211 MAX phase Ti2AlC: theory against experiment

Transverse speed of sound. Calculations give 5.54 km/s with revPBE+D3, 5.33 km/s with PBE, 5.43 km/s with AM05, 5.36 km/s with optB86b-vdW, 5.41 km/s with PBEsol, 5.39 km/s with vdW-DF-cx, 5.46 km/s with OFR2, 5.644 km/s with HSE06, 5.34 km/s with rVV10, 5.53 km/s with r²SCAN, 5.56 km/s with MS2, 5.46 km/s with PBE+D3, 5.3 km/s with revPBE and 5.42 km/s with LDA. Measurements give 5400 m/s, or 5.4 km/s (211 MAX phase).

Shear modulus. Calculations give 111 GPa with revPBE, 110 GPa with RPBE, 111.2 GPa with PET-OMat-S (machine-learned potential), 122 GPa with revTPSS, 123.4 GPa with r²SCAN, 128 GPa with r2SCAN+D3, 116 GPa with rev-vdW-DF2, 124 GPa with PBE0, 124 GPa with LDA, 126 GPa with LAK, 130 GPa with HSE06, 135 GPa with HSEsol, 120 GPa with PBEsol and 114 GPa with PBE. Measurements give 118 GPa (polycrystal, ultrasonic speeds of sound) and 119 GPa (MAX phase, hexagonal).

Resistivity at 300 K. Calculations give 11.24 μΩ cm with PBEsol, 11.15 μΩ cm with r²SCAN and 11.14 μΩ cm with phonons alone in r2SCAN, at 300 K. Measurements give 22.6 μΩ cm (298 K, electrical conductivity), 39 μΩ cm (300 K) and 36 μΩ cm (295 K).

Poisson's ratio. Calculations give 0.176 with PET-OMat-S (machine-learned potential), 0.176 with BEEF-vdW, 0.172 with r2SCAN+D4, 0.172 with RPBE, 0.168 with HSEsol, 0.176 with PBE, 0.182 with LDA, 0.175 with PBEsol, 0.173 with revPBE, 0.167 with HSE06, 0.17 with r²SCAN, 0.178 with optB86b-vdW, 0.181 with PBE0 and 0.176 with vdW-DF2. Experiment gives 0.169 (300 K, resonant ultrasound spectroscopy) and 0.19 (polycrystal, ultrasonic speeds of sound).

Lattice constant a. Calculations give 3.066 Å with PBE, 3.055 Å with r²SCAN, 3.039 Å with r2SCAN+D3, 3.054 Å with r2SCAN-L, 3.07 Å with LAK, 3.039 Å with r2SCAN0, 3.086 Å with RPBE, 3.044 Å with HSE06, 3.118 Å with vdW-DF2, 3.015 Å with LDA, 3.063 Å with BEEF-vdW, 3.042 Å with PBE0, 3.038 Å with PBEsol and 3.01 Å with revPBE+D3. Measurements give 3.04 Å (MAX phase), 3.058 Å (polycrystal), 3.06 Å (H phase, Cr2AlC type) and 3.062 Å (X-ray diffraction refinement).

Density. Calculations give 4.04 g/cm³ with r²SCAN, 3.999 g/cm³ with PBE, 4.107 g/cm³ with PBEsol and 4.06 g/cm³ with r2SCAN+rVV10. In the lab it is 4.1 g/cm³ (211 MAX phase), 4 g/cm³ (polycrystal, 298 K) and 4.11 g/cm³ (theoretical density from lattice parameters).

Longitudinal speed of sound. Calculations give 8.7 km/s with PBE+D3, 8.55 km/s with rev-vdW-DF2, 8.94 km/s with HSE06, 8.71 km/s with revTPSS, 8.17 km/s with BLYP, 8.44 km/s with revPBE, 8.63 km/s with PBEsol, 8.77 km/s with SCAN, 8.57 km/s with optB86b-vdW, 8.69 km/s with LDA, 8.88 km/s with r2SCAN+D3, 8.5 km/s with PBE, 8.78 km/s with r²SCAN and 8.66 km/s with AM05. Measurements give 8500 m/s, or 8.5 km/s (211 MAX phase).

Young's modulus. Calculations give 267 GPa with PBE, 279 GPa with vdW-DF-cx, 267 GPa with rVV10, 292 GPa with LDA, 273 GPa with rev-vdW-DF2, 289 GPa with r²SCAN, 304 GPa with HSE06, 294 GPa with r2SCAN+D4, 299 GPa with r2SCANh, 293 GPa with PBE0, 290 GPa with SCAN, 294 GPa with r2SCAN+rVV10, 285 GPa with AM05 and 282 GPa with PBEsol. In the lab it is 277 GPa (MAX phase) and 278 GPa (polycrystal, resonant ultrasound spectroscopy).

Thermal expansion at 300 K. Calculations give 6.8 10⁻⁶/K with r²SCAN, 6.8 10⁻⁶/K with PBEsol, quasi-harmonic to first order, 6.9 10⁻⁶/K with a learned potential, quasi-harmonic to first order, on a structure that the potential relaxed and DFT didn't and 7 10⁻⁶/K with PBEsol. In the lab it is 9.62 10⁻⁶/K (ceramic), 8.8 10⁻⁶/K (211 MAX phase, polycrystal, dilatometry) and 8.2 10⁻⁶/K (ceramic).

Lattice constant c. Calculations give 13.63 Å with r2SCAN0, 13.67 Å with HSE06, 13.64 Å with PBEsol, 13.69 Å with r2SCAN+rVV10, 13.6 Å with HSEsol, 13.78 Å with LAK, 13.81 Å with vdW-DF2, 13.74 Å with PBE, 13.85 Å with RPBE, 13.72 Å with r²SCAN, 13.51 Å with LDA, 13.72 Å with BEEF-vdW, 13.66 Å with PBE0 and 13.66 Å with vdW-DF-cx. Measurements give 13.6 Å (powder, XRD).